Compound & Symmetry & Method & Result & observed \\
\hline
orthorhombic Ca₅In₂Sb₆ & Pbam & r2SCAN+rVV10 & lattice thermal conductivity along a at 300 K by the Boltzmann equation in r2SCAN 1.11 W/(m K); lattice thermal conductivity along b at 300 K by the Boltzmann equation in r2SCAN 1.12 W/(m K); lattice thermal conductivity along c at 300 K by the Boltzmann equation in r2SCAN 2.03 W/(m K); free path beyond which half of the heat is carried at 300 K by the Boltzmann equation in r2SCAN 21.9 nm; mean lattice thermal conductivity with one isotope of each element at 300 K by the Boltzmann equation in r2SCAN 1.43 W/(m K); share of the heat-carrying phonons' scattering that is by four-phonon collisions at 300 K by the Boltzmann equation in r2SCAN 8.0 % & thermal conductivity = 1.4 W/(m K) (300 K), thermal conductivity = 1.1 W/(m K) (polycrystal, 320 K, less the electrons' part) \\
rhombohedral BiAl(BO₃)₂ & R-3 & r2SCAN with the gap of HSE06, with independent particles & highest principal long-wave refractive index 1.98; energy of the single oscillator that stands for its dispersion 9.3 eV & - \\
monoclinic calcium dialuminate & C2/c & HSE06 hybrid DFT & volume 12.4 Å³/atom & volume = 12.40 Å³/atom (diffraction) \\
Ho2Pt & Pnma & r2SCAN meta-GGA & energy of formation -1.07 eV/atom & - \\
2H-silicon carbide & P6₃mc & r2SCAN meta-GGA & lattice thermal conductivity in its best direction at 300 K by the Boltzmann equation in r2SCAN 501.83 W/(m K) & - \\
monoclinic hexaindium heptasulfide (101) surface & P2₁/m & r2SCAN+rVV10 & surface energy 0.45 J/m2 & - \\
hexagonal Ti₄SiC₂ (10-11) surface & P6₃/mmc & r2SCAN meta-GGA & work function 3.83 eV & - \\
rhombohedral ordered In₁.₅Al₀.₅O₃ & R3 & HSE06 hybrid DFT & computed least direct gap 3.49 eV & - \\
hexagonal KLiS & P6₃/mmc & HSE06 hybrid DFT & computed least direct gap 3.92 eV & - \\
orthorhombic vanadium pentoxide & Pmmn & HSE06 hybrid DFT & net moment 0.00 μB/atom & - \\
Al2Te3 & Cc & HSE06 hybrid DFT & computed band gap 2.08 eV & Al2Te3 (phase not stated): band gap = 2.5 eV \\
orthorhombic strontium thiogallate & Cccm & r2SCAN meta-GGA & density 3.53 g/cm³; energy above competing phases 14 meV/atom; cohesive energy 4.12 eV/atom & - \\